Nb3WS8 in C2/m
functional: vdW-DF3-opt2
ΔEf: -1.08 eV/atom

ζ′-Au5Sn, +0.75% [0001] uniaxial strain
functional: GGA-PBEsol
volume: 17.9 A^3/atom
experiment: unstrained Au5Sn (R32): volume 17.88 Å³/atom (diffraction)